When Ga4PAs3 (space group P-43m) is calculated with LC-ωPBE, the calculated band gap is 6.01 eV. Measurements on Ga4PAs3 (alloy, F-43m) find a band gap of 1.72 eV (film, photoluminescence). When hexagonal LiO ((10-10) plane strained biaxially by -0.8%) is calculated with DFT (PBEsol) (remark: without LO-TO splitting), the highest zone-center phonon is 831 cm-1. When unstrained LiO (P63/mmc) is measured, the highest zone-centre phonon is 790 cm⁻¹ (powder, Raman). When B5N3As2 (space group Amm2) is calculated with DFT (r2SCAN), the density is 3.744 g/cm³, the mean distance to the nearest neighbour is 1.607 Å, the lattice constant a is 3.445 Å, the lattice constant b is 2.676 Å, the lattice constant c is 23.66 Å and the mean distance from As to its 4 nearest neighbours is 2.056 Å. When Sc4As3S (space group Cmmm) (-1% biaxial strain in the (001) plane) is calculated with HISS, the density of states within about 0.2 eV of the Fermi level is 0.194 states/eV per atom, the energy relative to the unstrained cell is 2.645 meV/atom and the mean in-plane stress, positive in tension is -2.199 GPa.